When rocksalt niobium carbide [Fm3̄m, #225] (-1% isotropic strain within the (110) plane) is calculated with HSE06, the calculated Eg is 0.00 eV. In experiments on unstrained NbC (Fm-3m), the band gap is 0 eV (a metal, no gap). When rutile tin dioxide (uniaxial [110] strain of +0.8%) is calculated with HSE06, the average lateral strain is -0.103 %. When VMnGa [I4mm, #107] (uniaxial [001] strain of -1.5%) is calculated with HSE06, the mean atomic volume is 12.3 Å^3/atom. We ran r2SCAN on Rb2CsTcO4 [I-4] and found that its mean atomic volume is 22.4 Å^3/atom. We ran r2SCAN on Pb₂CdSn₂S₅ [R3̄m, #166] (+1.5% isotropic strain within the (0001) plane) and found that its strain energy per atom is 3.097 meV/atom and its avg. in-plane stress (+ = tension) is 1.335 GPa. When Mg₂Cd₂S₃Se [R3m, #160] is calculated with r2SCAN+rVV10, the calculated lowest direct band-gap energy E_dir is 1.794 eV. We ran PET-OMat-S (machine-learned potential) on Hf₃Sn [Pm3̄n, #223] (remark: without LO-TO splitting) and found that its maximum zone-center phonon frequency (no LO-TO splitting) is 202 cm^-1. When CrB-type scandium monosilicide [Cmcm, #63] (-3% uniaxial deformation along [010], cell otherwise fixed) is calculated with LDA, the lowest optical phonon frequency at Γ (imaginary shown as negative) is 201.5 cm^-1.